a trigonal AgInSn(11$\bar{2}$0) slab (P3m1) (6.7 Å film) was studied in PBEsol, where its electron work function equals 4.06 eV.
Within PBE, an orthorhombic OsB$_2$(100) slab (Pmmn) (5.7 Å film) is found to have an electron work function of 5.16 eV.
a Zr$_2$CS MAX phase(11$\bar{2}$0) slab (P6$_3$/mmc) (8.5 Å film) was studied in PBEsol, where its electron work function equals 3.24 eV.
A thin (001)-oriented layer of NiH (about 11 Å thick, with Co for the outermost Ni) was studied in PBEsol, where its electron work function equals 4.93 eV.
an orthorhombic TaW$_2$(001) slab (Fmmm) (20.3 Å film) was studied in PBE, where its electron work function equals 4.49 eV.
A thin (10$\bar{1}$0)-oriented layer of ZrN (about 8 Å thick, with Hf for the outermost Zr) was studied in rev-vdW-DF2, where its electron work function equals 3.72 eV.
The (11-20) surface of Ni2AuAlSb2 (R3m) (6.2 Å film) was studied in PBEsol, where its electron work function equals 4.69 eV.
A thin (110)-oriented layer of CoCuAl$_2$ (about 10 Å thick, with Ni for the outermost Al) was studied in PBEsol, where its electron work function equals 4.96 eV.
Within rev-vdW-DF2, a sheet of PdPtSTe (R3m) (3 layers) (remark: doubtful) is found to have an electron work function of 5.78 eV.
The (100) surface of Ti2Si3Ge (C2) (6.4 Å film) was studied in optB88-vdW, where its electron work function equals 4.53 eV.
Experimentally, TiTe2 (1T-CdI2 type, P-3m1) has a work function of 5.5 eV ((001) face, very-low-energy electron diffraction). Within r²SCAN, a 2D form of 1T-TiTe$_2$ (3 layers) is found to have an electron work function of 4.97 eV.
an orthorhombic Ta$_2$NbC$_3$(001) slab (Immm) (14.3 Å film) was studied in PBE, where its electron work function equals 4.12 eV.